Ti₄CrFe₂Co (R3m) / SevenNet-0 (machine-learned potential) / formation energy -0.40 eV/atom
Sb₂PAsS₆ (Cm) / PBE+D3(BJ) / hole mass (harmonic mean over directions) 0.757 m_e
Cu₃SSe₂ (P3m1) / SevenNet-l3i5 (machine-learned potential) / lowest optical phonon at the zone centre (negative if imaginary) -31.50 cm⁻¹
double perovskite barium zinc tungstate, -2.4% [110] uniaxial strain / WC / volume 13.2 Å³/atom; vs expt.: unstrained Ba2ZnWO6 (Fm-3m): volume 13.37 Å³/atom (diffraction)
MoWS₄ (P-6m2) / PBE+D3(BJ) / volume 17.3 Å³/atom
Cd₂Be₃S₄Te (R3m) / PET-OMat-S (machine-learned potential) / lowest optical phonon at the zone centre (negative if imaginary) 29.49 cm⁻¹
Rb2Au2I5Cl (Cm), -1% biaxial strain in the (100) plane / HSE06@PBE / calculated smallest direct gap 1.010 eV
aluminum orthoniobate (Cmmm) / HSE06@PBE / calculated smallest direct gap 3.445 eV